DFT results

| Crystal | Space group | Case | Functional | Remark | Cell volume per atom [A^3/atom] | expt. |
|---|---|---|---|---|---|---|
| CoRh | R-3m, No. 166 | at 1.5 GPa | PBEsol | - | 12 | - |
| MoN2Nb | P-6m2, No. 187 | +0.8% uniaxial strain along [0001] | PBE | - | 10 | - |
| Sn3SiO8 | Cmmm | +2% biaxial strain in the (100) plane | PBE+D3(BJ) | - | 12 | - |
| MoNb | Pm-3m, No. 221 | - | r²SCAN | - | 17 | - |
| ordered Ga0.5Al0.5N | Pmn21, No. 31 | at 2 GPa | SevenNet-l3i5+D3(BJ) (machine-learned potential) | - | 11 | - |
| zinc blende InP | - | +2% uniaxial strain along [111] | Vashishta (force field) | - | 25 | unstrained InP (F-43m): volume = 25.03 Å³/atom (diffraction) |
| ordered Ga0.8Al0.2P0.4As0.6 | R3m, No. 160 | -1.5% biaxial strain in the (0001) plane | PET-OMat-S+D3(BJ) (machine-learned potential) | - | 21 | - |
| Ag2GeO4Pd | I-4m2, No. 119 | - | AM05 | - | 12 | - |
| AuO2P | R-3m, No. 166 | - | MACE-MPA-0 (machine-learned potential) | - | 13 | - |
| AlBGa2P4 | Pm, No. 6 | -1.5% biaxial strain in the (001) plane | GFN1-xTB (tight binding) | - | 19 | - |
| AuInO3 | C2/c, No. 15 | -1% biaxial strain in the (010) plane | PET-MAD-S 1.6 (machine-learned potential) | - | 13 | - |
| PtS4Sn | P-3m1, No. 164 | +0.75% biaxial strain in the (0001) plane | PET-OMAD-S+D3(BJ) (machine-learned potential) | doubtful: it relaxed to a cell whose proportions differ from the given one's by over 8% | 18 | - |
| TiPdAgIn | F-43m | at 4 GPa | PET-OMat-S (machine-learned potential) | - | 17 | - |
| AlBN2 | P-6m2, No. 187 | at 8 GPa | PBE+D3(BJ) | - | 10 | - |
| ordered CrSe0.5Te0.5 | P-6m2, No. 187 | - | PBE | - | 21 | - |
| As2Be2Ca | P-3m1, No. 164 | -1% uniaxial strain along [0001] | PBEsol | - | 17 | - |
| Ga7As6Sb | I-4m2 | - | LDA | - | 23 | - |
| alpha-Ge3N4 | - | - | PBEsol | - | 12 | - |
| Al3PAs2 | I-4m2 | - | PBE+D3(BJ) | - | 22 | - |
| Al2C4Nb3Ti3 | P-3m1, No. 164 | -1.5% biaxial strain in the (10-10) plane | PBE | - | 13 | - |
| GeMnNiRh | F-43m, No. 216 | - | PBE | - | 13 | - |
| C4Ta3W | Pmmm, No. 47 | - | PET-OMAD-S (machine-learned potential) | - | 11 | - |
| Y2Ga2AlInN6 | P1 | -0.8% biaxial strain in the (001) plane | PET-MAD-S 1.6+D3(BJ) (machine-learned potential) | - | 13 | - |
| C2Nb4PS | P-6m2, No. 187 | - | PBE | - | 14 | - |
| tetragonal FeZr2 | - | +1.5% uniaxial strain along [100] | r²SCAN | - | 19 | unstrained FeZr2 (I4/mcm): volume = 19.01 Å³/atom (diffraction) |
| C7Si6Sn | R3m, No. 160 | +3% uniaxial strain along [11-20] | PET-MAD-S 1.6 (machine-learned potential) | - | 11 | - |
| Al4CdO7 | C2/c, No. 15 | +2.4% uniaxial strain along [100] | PET-OMAD-S (machine-learned potential) | - | 12 | - |
| AlLaO3 | Imma, No. 74 | - | MACE-MPA-0 (machine-learned potential) | - | 11 | AlLaO3 (Pm-3m): volume = 11.08 Å³/atom (diffraction) |
| AlB2Mn2 MAB phase | Cmmm, No. 65 | - | SevenNet-l3i5 (machine-learned potential) | - | 9 | volume = 9.35 Å³/atom (diffraction) |
| tetragonal BaTiO3 | P4mm | - | SCAN | - | 13 | volume = 12.85 Å³/atom (diffraction) |
| D023 Al3Hf | I4/mmm, No. 139 | - | PET-MAD-S 1.6 (machine-learned potential) | - | 17 | - |
| AgCaZn | C2/m, No. 12 | -0.75% biaxial strain in the (001) plane | PET-OMAD-S (machine-learned potential) | - | 21 | - |